defect chalcopyrite ZnGa2S4 [I-4], (110) surface, ending in half a plane of GaS2 over ZnGaS2, from the bulk band edges / DFT-r2SCAN / electron affinity: 4.3 eV
BaAl2Si2 [I4/mmm], (101) surface, ending in half a plane of Ba over Al / DFT-r2SCAN / surface energy: 0.8 J/m2
alpha-germanium(II) telluride [R3m], point defect As_Ge / r2SCAN+rVV10 with HSE06 band edges / unpaired electrons (charge +1): 0.00 / unpaired electrons (charge 0): 1
Ba2MgGa2P4 [C2/m], point defect O_P, most favourable growth environment for this defect, position 4i, (x, y, z) = (0.48, 0, 0.23) / r2SCAN with HSE06 band edges / formation energy with Fermi level in mid gap: 1.69 eV
Al2Se3 [Cc], Mn on Al's site, site 4a at 0 0.07 0 / r2SCAN with HSE06 band edges / emission width at 300 K (electron capture at charge 0): 0.31 eV
MnGaGe [P4/nmm], dilute P solute / DFT-r2SCAN (remark: it replaces Ge; with a chemical potential of 0.0 eV for the replaced atom) / heat of solution from its element: -0.42 eV
Sc3AuGa5(10-10) surface [P-62m], top layer Ga, then Ga and Sc / DFT-r2SCAN / work function: 4.6 eV
Tl2SrGeO4 [Pmn2_1] / r2SCAN+rVV10 / layer electron affinity: 2.27 eV / layer thickness between outermost nuclei: 5.39 Å / layer spacing in the crystal: 8.03 Å / shortest contact between layers: 3.75 Å
monoclinic gallium sesquioxide, Fe_Ga–Hf_Ga / DFT-HSE06 / binding energy (positive if they attract) (Fermi level at the host's own trapped hole's level): -0.35 eV / binding energy (positive if they attract) (Fermi level at mid-gap): 0.05 eV / binding energy (positive if they attract) (Fermi level at the conduction band's bottom): 0.62 eV / binding energy (positive if they attract) (between neutral defects): 1.01 eV
perovskite SrIrO3 [Pnma], (010) surface, ending in half a plane of Ir over O / DFT-r2SCAN / work function: 5.8 eV; vs experiment: SrIrO3 (orthorhombic perovskite, Pnma): work function = 5.3 eV (film, XPS secondary electron cut-off)
hexagonal InGaO3 [P63/mmc], O migration by the vacancy mechanism, charge: -2, path: the easiest / HSE06 on a learned potential's paths / migration barrier: 1.30 eV
perovskite bismuth indate(100) surface [Pna2_1], top layer O, then O and Bi, from the bulk band edges / DFT-r2SCAN / electron affinity: 2.9 eV
Pr3RuI3 [P21/m], (001) surface, ending in 2 I over Pr / r2SCAN+rVV10 / tensile surface stress averaged over directions: 0.0 N/m
RbYO2(0001) surface [R-3m], top layer a half layer of Rb, then O / DFT-r2SCAN (remark: The ionisation energy lies outside the usual range, so it may be wrong) / surface energy: 0.6 J/m2
In3AsSe6 [P-1], point defect Ge_As, in the growth regime where the defect forms most readily / r2SCAN+rVV10 with HSE06 band edges (remark: further charges may be stable) / formation energy with Fermi level at valence band top (charge +1): 0.11 eV / formation energy with Fermi level at valence band top (charge 0): 0.76 eV / formation energy with Fermi level at valence band top (charge -1): 1.37 eV
Zn4Te3Se [P-43m], point defect F_Te, in the growth regime where the defect forms most readily / r2SCAN+rVV10 with HSE06 band edges / formation energy with Fermi level in mid gap: 1.63 eV